DFT results

IrIn3 (Cmcm), (001) surface, 8.7 Å film by optB88-vdW -> calculated energy band gap 0.00 eV; vs experiment: bulk IrIn3 (P42/mnm): band gap = 0 eV (metallic, no gap)
Pt₅Ni (No. 189), (101̄0) facet, 12.2 Å thick by DFT (PBEsol) -> calculated energy band gap 0.00 eV
Fe2NiGa (F-43m) by N12 -> calculated energy band gap 0.00 eV
CaIn₂Ga₂ (No. 139), (100) facet, 6.8 Å thick by HSE06 hybrid DFT -> calculated energy band gap 0.00 eV
Mg₈Au₃Sn₂ (No. 65) by TM -> calculated energy band gap 0.00 eV
ordered Ni₄Zn₀.₅Hg₂.₅Ge (No. 38) by r2SCAN meta-GGA -> calculated energy band gap 0.00 eV
Ni3Fe (R-3m) by r2SCAN meta-GGA -> calculated energy band gap 0.00 eV
ordered Sr₂Au₃Al₀.₅Ga₀.₅ (No. 42) by HSE12s -> calculated energy band gap 0.00 eV
SnTe₅, slab cut parallel to the (100) plane, thickness ≈ 11 Å by HSE06 hybrid DFT -> calculated energy band gap 0.00 eV
Mn₂ZrGe₂, slab cut parallel to the (100) plane, ≈8-Å-thick layer with the outermost Mn substituted by Ni, indices in the ordered crystal's lattice basis by DFT (PBEsol) -> calculated energy band gap 0.00 eV
Li₄H₁₆AsP₃C₄O₁₂ (No. 1) by SCAN+rVV10 -> calculated energy band gap 5.79 eV
ordered LiBa₀.₅Sr₀.₅Bi (No. 164), (112̄0) facet, 4.9 Å thick by r2SCAN meta-GGA -> calculated energy band gap 0.86 eV
Ba₂OHI (No. 12), (100) facet, 18.2 Å thick by HISS -> calculated energy band gap 4.38 eV
Ti₆CN₂ (No. 136), (001) facet, 13.7 Å thick by DFT (PBEsol) -> calculated energy band gap 0.00 eV
CsTlK₂S₂ (No. 31) by HSE06 hybrid DFT -> calculated energy band gap 2.48 eV
Hf₂TiCrC₄ (No. 12) by HSE06 hybrid DFT -> calculated energy band gap 0.00 eV
Zr₂TiGa₂ (No. 127), (100) facet, 10.5 Å thick by PBEsol+DMFT -> calculated energy band gap 0.00 eV
ScBiSe3 (P21/m) by DFT (PBEsol) -> calculated energy band gap 0.81 eV
CaLaPd4Ga2, (11-20) film, about 9 Å thick, with Ba for the outermost Ca by HSE06 hybrid DFT -> calculated energy band gap 0.00 eV
AsP₃ (No. 6), 2D sheet, N = 2 layers by DFT-LDA -> calculated energy band gap 1.01 eV
AgCuTeO (No. 129), (100) facet, 7.5 Å thick by SG4 -> calculated energy band gap 0.00 eV
ordered PbS₀.₂Te₀.₈ (No. 12) by DFT (PBEsol) -> calculated energy band gap 0.53 eV
Pd₅Ag₄ (No. 139), (100) facet, 8.4 Å thick by HSE06 hybrid DFT -> calculated energy band gap 0.00 eV
Ta₅W₄Pt (No. 123), (101) facet, 12.7 Å thick by r2SCAN meta-GGA -> calculated energy band gap 0.00 eV
layered perovskite Sr₂MoO₄ (No. 139) by DFT (PBEsol) -> calculated energy band gap 0.00 eV; vs experiment: band gap = 0 eV (a metal, no gap)
Zr₃Sn (No. 221) by WC -> calculated energy band gap 0.00 eV; vs experiment: Zr3Sn (A15, Pm-3n): band gap = 0 eV (a metal, no gap)
Ti4NbGa3 (I4/mmm), (100) surface, 8.7 Å film by HSE06 hybrid DFT -> calculated energy band gap 0.00 eV
Mg4CdTe5 (R3m), (11-20) surface, 9.1 Å film by HSE06 hybrid DFT -> calculated energy band gap 3.04 eV
ZnIn₈ (No. 139), (101) facet, 8.2 Å thick by DFT (PBEsol) -> calculated energy band gap 0.00 eV
TaW (P-1), (010) surface, 10.5 Å film by DFT-LDA -> calculated energy band gap 0.00 eV
ordered CdS₀.₂₅Te₀.₇₅ (No. 215) by PBE0 -> calculated energy band gap 1.99 eV
HfTaN (No. 129), (100) facet, 8.2 Å thick by TASK -> calculated energy band gap 0.00 eV